At the r²SCAN+U level, CrTiVO6 [Pc] shows a bulk modulus of 174 GPa.

At the r²SCAN+rVV10 level, In7GaP8 [F-43m] shows a density of 4.70 g/cm³, an energy above competing phases of 14 meV/atom and a cohesive energy of 3.48 eV/atom.

At the r2SCAN level, γ-zinc orthophosphate [P21/c] shows a volume of 12.3 Å³/atom. Experiment gives Zn3(PO4)2 (C2/c) a volume of 12.80 Å³/atom (diffraction).

According to HSE06, ZnGaSbTe [Pmc21] has a computed band gap of 0.73 eV.

At the r²SCAN+D4 level, TaGaSi [Cmcm] shows a bulk modulus of 174 GPa.

According to HSE06, NaSr3CBr3 [I4132] has a computed least direct gap of 0.94 eV.

At the r2SCAN level, Zn2HfTiN4 [Pc] shows a computed band gap of 2.91 eV.

At the r2SCAN level, calcium metatantalate [P-31m] shows an electronic permittivity of 3.97, a lowest optical vibration at Γ of -30 cm⁻¹ and a highest vibration at Γ, with the longitudinal shift of 760 cm⁻¹.